Calculated properties

* Cs7KTl4Mn4Br12Cl12 (C2): r2SCAN+rVV10 volume 32.0 Å³ per atom
* orthorhombic Y$_2$NiSiO$_6$ (Pna2$_1$, #33): r2SCAN+U net magnetic moment 0.00 μB per atom
* hexagonal MnRhP (P$\bar{6}$2m, #189): r2SCAN density 7.76 g/cm³, energy above competing phases 7 meV/atom, cohesive energy 4.76 eV/atom, states at Fermi level 0.28 per eV per atom
* orthorhombic Sc$_2$Ag$_3$Sb$_3$ (Imm2, #44): r2SCAN+rVV10 formation energy -0.46 eV per atom
* monoclinic Be$_2$SiO$_4$ (Pc, #7): evGW0 from r2SCAN least direct gap by evGW0 10.02 eV [measured: Be2SiO4 (R-3): band gap 8.5 eV (single crystal, 300 K, estimate from VUV reflection and luminescence excitation spectra)]
* tetragonal Cu$_3$CdAs$_4$(321) (I$\bar{4}$2m, #121): r2SCAN+rVV10 (remark: perhaps lowered by a distortion) surface energy 0.31 J/m²
* tetragonal K$_2$SrTc$_2$O$_5$F$_2$ (I4/mmm, #139): HSE06 calculated band gap 2.59 eV
* CuRu2OI6 (Immm): r2SCAN+rVV10 formation energy -0.15 eV per atom
* rhombohedral Ru$_4$GeAs$_3$ (R3, #146): r2SCAN bulk modulus 134 GPa
* rhombohedral NaMnP (R$\bar{3}$m, #166): r2SCAN density 3.04 g/cm³, energy above competing phases 139 meV/atom, cohesive energy 3.14 eV/atom [measured: NaMnP (Cu2Sb type, P4/nmm): density 3.13 g/cm³ (measured density)]
* tetragonal CoGa$_2$ (P4/mmm, #123): r2SCAN net magnetic moment 0.00 μB per atom
* monoclinic La$_2$FeS$_4$ (P2$_1$/m, #11): r2SCAN+rVV10 formation energy -1.95 eV per atom